First-principles data

DFT (PBE) predicts that hexagonal ScFeGe [P-62m] (+1% (10-10) biaxial strain, out-of-plane dimension fixed) (remark: doubtful) has a magnetic moment per atom of 0.6 μ_B/atom.
DFT (PBE) predicts that MnTa [Pmmn] (remark: not the ground state; doubtful) has a magnetic moment per atom of 1.2 μ_B/atom.
r²SCAN+rVV10 gives orthorhombic Fe2CoPtB2 [Pma2] a magnetic moment per atom of 1.0 μ_B/atom.
DFT-LDA predicts that CuV2S4 [Fd-3m] (at 1.5 GPa) has a magnetic moment per atom of 0.0 μ_B/atom.
DFT (PBE) predicts that cubic iron monoaluminide (FeAl) [Pm-3m] ((001) plane strained biaxially by +2%) has a magnetic moment per atom of 0.4 μ_B/atom.
DFT (PBEsol) gives tetragonal Sr3CuFe2O6 [P4/mmm] ((001) plane strained biaxially by -1.6%) a magnetic moment per atom of 0.5 μ_B/atom.
DFT-LDA predicts that AgCuMn2As2 [Pmm2] has a magnetic moment per atom of 0.0 μ_B/atom.
DFT (PBEsol) gives tetragonal BaMnAu2 [P4/mmm] ((110) plane strained biaxially by -0.5%) a magnetic moment per atom of 1.0 μ_B/atom.
HSE06 hybrid DFT gives CuCrS2 [R3m] a magnetic moment per atom of 0.8 μ_B/atom.
DFT (PBEsol) predicts that tetragonal SrFe2SnO6 [P4/mmm] has a magnetic moment per atom of 0.7 μ_B/atom.
DFT (PBE) predicts that monoclinic MnSnN2 [C2/m] ((010) plane strained biaxially by +2.4%) has a magnetic moment per atom of 0.0 μ_B/atom.
DFT (PBE) predicts that tetragonal ZrMnAuIn [P4mm] has a magnetic moment per atom of 0.7 μ_B/atom.
TPSS gives monoclinic FeNbO2S2 [Pm] (under 8 GPa pressure) a magnetic moment per atom of 0.2 μ_B/atom.
PBE+U gives orthorhombic CoVRhO4 [Imma] a magnetic moment per atom of 0.0 μ_B/atom.
PBE+U gives Ca5V2BiO10 [P1] a magnetic moment per atom of 0.2 μ_B/atom.
r2SCAN meta-GGA gives tetragonal TiFeCoPt [P4mm] (remark: doubtful) a magnetic moment per atom of 0.9 μ_B/atom.
DFT (PBE) predicts that L10 NiFe [P4/mmm] (uniaxial [100] strain of -0.5%) has a magnetic moment per atom of 1.6 μ_B/atom. When unstrained Fe0.5Ni0.5 (alloy, Fm-3m) is measured, the saturation moment per atom is 1.69 μB (experimental value quoted from Swartzendruber et al.).
PBE+U predicts that monoclinic Li4Cr3AlO8 [C2] has a magnetic moment per atom of 0.2 μ_B/atom.
PBE+U predicts that orthorhombic AgMn3F10 [Fddd] has a magnetic moment per atom of 0.9 μ_B/atom.
LAK predicts that MnNiF4 [Cmmm] (remark: not the ground state) has a magnetic moment per atom of 1.2 μ_B/atom.
r2SCAN meta-GGA predicts that tetragonal lead ferrotantalate (Pb2FeTaO6) [P4/mmm] (+2.4% (001) biaxial strain, out-of-plane dimension fixed) (remark: not the ground state) has a magnetic moment per atom of 0.5 μ_B/atom.
DFT-LDA predicts that rhombohedral VBiAl2O6 [R3] (at the lattice parameters of ScBiAl2O6) has a magnetic moment per atom of 0.2 μ_B/atom.
PBE+U gives hexagonal Gd2Fe12P7 [P-6] a magnetic moment per atom of 0.7 μ_B/atom.
DFT-LDA gives tetragonal Cu2MnGaSe4 [I-4] a magnetic moment per atom of 0.5 μ_B/atom.